Simulation summary

[PBEsol] monoclinic SrZrCo4As4 (strontium zirconium cobalt arsenide) (space group C2/m, #12), spins alternating (110) planes: cell volume per atom = 15.2 Å3/atom
[PBEsol] Cu3Au-type TiPt3, -1.2% biaxial strain in the (001) plane: DOS within ~0.2 eV of EF = 0.427 states/eV per atom, Fermi velocity averaged over the Fermi surface = 2.671 10⁵ m/s, strain-induced change in total energy = 5.471 meV per atom, average in-plane stress (tensile positive) = -5.001 GPa
[rSCAN] CdMnTe2 (space group R3m) (remark: not the ground state): net spin moment = 1.25 μ_B/atom
[rev-vdW-DF2] tetragonal PbGeO2 (space group P4mm, #99): effective mass of electrons = 0.29 m_e
[LDA] BiFeO3 (space group P4mm), +4.5% biaxial strain in the (001) plane: net spin moment = 0.00 μ_B/atom [experiment: BiFeO3 (perovskite): saturation moment per atom = 0.01 μB (in a saturating field, 5 K, weak ferromagnetism of canted antiferromagnet, epitaxial film, SQUID magnetometry)]
[HSE06] hexagonal BiVSe4 (bismuth vanadium selenide) (space group P-6m2, #187): largest local magnetic moment (spin contribution) = 1.379 Bohr magnetons
[PBE] rhombohedral Sn5Ge2Si3 (space group R3m, #160), +1.5% uniaxial strain along [0001]: cell volume per atom = 29.0 Å3/atom
[rigid-ion Morse (force field)] stishovite (SiO2): Hill-averaged shear modulus GH = 144.5 GPa, Young's modulus (Voigt–Reuss–Hill average) = 373.0 GPa, c11 = 458.1 GPa, c12 = 127.2 GPa, c13 = 247.7 GPa, c33 = 601.7 GPa [experiment: shear modulus = 217 GPa (stishovite), Young's modulus = 536.16 GPa (stishovite, 298 K, isotropic aggregate average from single-crystal elastic constants), C11 = 453 GPa (stishovite (rutile structure), 298 K), C12 = 199 GPa (single crystal, Brillouin scattering), C13 = 203 GPa (stishovite (rutile structure), 298 K), C33 = 776 GPa (stishovite (rutile structure), 298 K)]